DFT results

Crystal; Symmetry; System; Theory; Remark; Result; measured
TiFe2Cd; P4/mmm; -; DFT-PBEsol; doubtful; "magnetocrystalline anisotropy per volume (positive for an easy axis) 1.445 MJ/m³; orbital moment of the most magnetic element 0.069 μB; Poisson's ratio (Hill average) 0.307; longitudinal speed of sound in a polycrystal 5.551 km/s; transverse speed of sound in a polycrystal 2.931 km/s; elastic Debye temperature 409.4 K"; -
C22H8S6; P-1; at a pressure of 0.5 GPa; GW (G₀W₀@PBE); -; calculated band gap 1.89 eV; -
Ti; R-3m; under uniaxial strain of +0.8% in the [1-100] direction; DFT-PBEsol; -; "density of states within about 0.2 eV of the Fermi level 1.242 states/eV per atom; mean Fermi velocity 2.754 10⁵ m/s; energy relative to the unstrained cell 0.260 meV/atom; uniaxial stress, positive in tension 0.806 GPa"; -
Ca2CoPtN; P4/mmm; -; HSEsol; -; "elastic constant C33 379.0 GPa; elastic constant C44 34.14 GPa; Poisson's ratio (Hill average) 0.284; longitudinal speed of sound in a polycrystal 4.953 km/s; transverse speed of sound in a polycrystal 2.721 km/s; elastic Debye temperature 352.5 K"; -
Sc3GeN; Pm-3m; at a pressure of 12 GPa; DFT (LDA); -; calculated band gap 0.00 eV; -
TaVSe4; P2/m; -; rev-vdW-DF2; -; magnetic moment 0.20 μB per atom; -
LiAlO2; P6_3/mmc; at a pressure of 4 GPa; CHGNet 0.3.0 (machine-learned potential); -; volume 9.8 Å³ per atom; LiAlO2 (P41212) at ambient pressure: volume = 10.52 Å³/atom (diffraction)
Mn14FeGa; Amm2; -; SevenNet-0 (machine-learned potential); -; bulk modulus 218 GPa; -
V2Sn3S6Se4; P3m1; under uniaxial strain of +2% in the [11-20] direction; r²SCAN+D3(BJ); -; "lattice constant a 3.592 Å; lattice constant c 29.60 Å; density 4.786 g/cm³; mean distance to the nearest neighbour 2.485 Å; shortest distance from Se to its first shell of neighbours 2.533 Å; longest distance from Se to its first shell of neighbours 2.672 Å"; -
CrMoIr2; P2/m; at the lattice parameters of CrFeIr2; LDA (VWN); -; density of states within about 0.2 eV of the Fermi level 0.698 states/eV per atom; -
TiV2CrN4; Cmmm; -; DFT-PBEsol; doubtful; calculated band gap 0.00 eV; -
La2OsIrSi4; Amm2; -; vdW-DF-C09; doubtful: it includes the strain energy of another functional's geometry; formation energy -0.83 eV per atom; -
MgNi5Al2; I4/mmm; on the lattice of MgPt5Al2; DFT-PBEsol; doubtful: the average over energy may be far from the value at the Fermi level itself, and can even change the other way; density of states within about 0.2 eV of the Fermi level 0.736 states/eV per atom; -
MoRu3Ni2; Amm2; +2% uniaxial strain along [100]; DFT-HSE06; -; calculated band gap 0.00 eV; -
HfMn2AsP; I4mm; -; DFT-r2SCAN; -; volume 13.8 Å³ per atom; -
USn; R-3m; -; DFT (LDA); -; volume 22.1 Å³ per atom; -